When LiCl (Fm-3m) at ambient pressure is measured, the band gap is 9.4 eV. Calculations on B1 lithium chloride (at 2.5 GPa) with GW (G₀W₀@PBE) yield a computed direct band gap of 9.457 eV.
With GW (G₀W₀@PBE), we obtain for half-Heusler TiPtSn in F$\bar{4}$3m, no. 216 a computed direct band gap of 1.873 eV.
Calculations on InAl$_{2}$P$_{3}$ in Imm2, no. 44 with GW (G₀W₀@PBEsol) yield a computed direct band gap of 2.313 eV.
With HSE06@PBE, we obtain for GaAl$_{2}$As$_{3}$ in I$\bar{4}$m2, no. 119 a computed direct band gap of 2.016 eV.